Simulation summary

According to DFT (r2SCAN), Ti substituting for Zn in kesterite Cu2ZnGeS4 [I-4] (1 in 4) has a substitution energy of -0.4 eV.
According to DFT (r2SCAN), the AgInBi(100) surface [Immm, #71] (4.2 Å film) has a density of states within about 0.2 eV of the Fermi energy of 0.532 states/eV per atom.
At the HISS+SOC level, the Rh3Ga2Al2(0001) surface [R-3m, #166] (20.2 Å film) shows a work function Φ of 4.8 eV.
According to DFT (LDA), the In6PSb5(100) surface [C2, #5] (13.6 Å film) has an ionisation energy of 4.7 eV.
According to hybrid DFT (HSE06), Mo substituting for Sn in 1T-SnSe2 [P-3m1] (1 in 9) (remark: doubtful: it includes the strain energy of another functional's geometry) has a substitution energy of 1.2 eV.
According to DFT (LDA), a vanadium-on-Sn substitution in a sheet of TiSn2S6 (25% V) has a work function Φ of 6.2 eV.
According to TM, neutral C in an interstitial position in NiAg2Cu5 [Pmmm, #47] (32-atom cell) has a density of states within about 0.4 eV of the Fermi energy of 0.375 states/eV per atom.
According to hybrid DFT (HSE06), a P-on-S substitution (site 2 of 2) in ordered MoSSe0.5Te0.5 [R3m, #160] (25% P) has a theoretical energy of the lowest unoccupied state relative to the highest occupied state of 0.000 eV.
At the PBEsol+SOC level, Ac2CoSnO6 [C2/m, #12] (remark: not the ground state) shows a maximum local spin moment of 2.526 μ_B and a highest atom-resolved orbital moment mL in absolute value of 0.429 μ_B.
According to DFT (LDA), the (11-20) surface of InAl3As2Sb2 [R3m] (10.6 Å film) (remark: doubtful: it includes the strain energy of another functional's geometry) has a surface formation energy of 0.7 J/m2.
At the DFT (LDA) level, ordered MgSe0.25Te0.75 [Amm2, #38] shows a formation enthalpy of -0.9 eV atom⁻¹.
At the r²SCAN+D3(BJ) level, the NbRhAu(110) surface [I4mm, #107] (11.9 Å film) shows a density of states within about 0.2 eV of the Fermi energy of 0.589 states/eV per atom.
At the hybrid DFT (HSE06) level, ordered Zn0.75Hg0.25Se [Cm, #8] shows a theoretical energy gap of 1.5 eV.
According to DFT-PBEsol, Ti2CoIrRh2 [P2/c, #13] has a formation enthalpy of -0.6 eV atom⁻¹.
According to DFT (r2SCAN), a Br-on-As substitution in wurtzite gallium arsenide (1 in 24) (remark: doubtful) has a substitution energy of 2.1 eV.
According to PET-OMAD-S (machine-learned potential), Zn3TeS2 [Cmc21, #36] has a formation enthalpy of -0.7 eV atom⁻¹.
According to hybrid DFT (HSE06), NaPd3Ge2 [Imma] has a density of states within about 0.4 eV of the Fermi energy of 0.176 states/eV per atom.
According to DFT (r2SCAN), V substituting for La in fergusonite LaNbO4 [C2/c] (1 in 4) has a theoretical max. energy gap near EF of 1.213 eV and a theoretical energy of the lowest unoccupied state relative to the highest occupied state of 0.907 eV. Measurements on undoped LaNbO4 (monoclinic fergusonite, C2/c) find a band gap of 4.35 eV (powder, UV-vis diffuse reflectance).
According to DFT-PBEsol, ordered AlP0.6Sb0.4 [Imm2, #44] has an incompressibility of 71 GPa.
At the vdW-DF-cx level, a (110) film of NiFe (about 9 Å thick ({100} on the underlying cubic axes), with Cu for the outermost Fe) shows a net spin moment of 1.1 Bohr magnetons per atom.
At the BEEF-vdW level, a neutral Hg antisite on the Cd site (next to 2 S and 2 Te) in ordered Cd0.5Hg0.5S0.25Te0.75 [Pmm2, #25] (32-atom cell, from the pure elements) (remark: doubtful: it includes the strain energy of another functional's geometry) shows a defect formation energy of 1.1 eV.
According to DFT-PBEsol, AlGa3O4 [C2] has a formation enthalpy of -1.8 eV atom⁻¹.
According to DFT-PBEsol, the (11-20) facet of CsNiBr3 (cesium nickel bromide) [P63/mmc, #194] (7.4 Å film) has a surface formation energy of 0.1 J/m2.
According to DFT (r2SCAN), the BaMnP2Se8(10-10) surface [P-3, #147] (5.3 Å film) has a maximum local spin moment of 3.924 μ_B.